| crystal | case | functional | calculated VBM–CBM gap [eV] | experiment |
|---|---|---|---|---|
| alpha-alane (AlH$_3$) | under 20 GPa pressure | GW (G0W0 from PBEsol) | 4.34 | AlH3 (R-3c) at ambient pressure: optical gap = 3.72 eV (powder, UV-vis diffuse reflectance absorption edge) |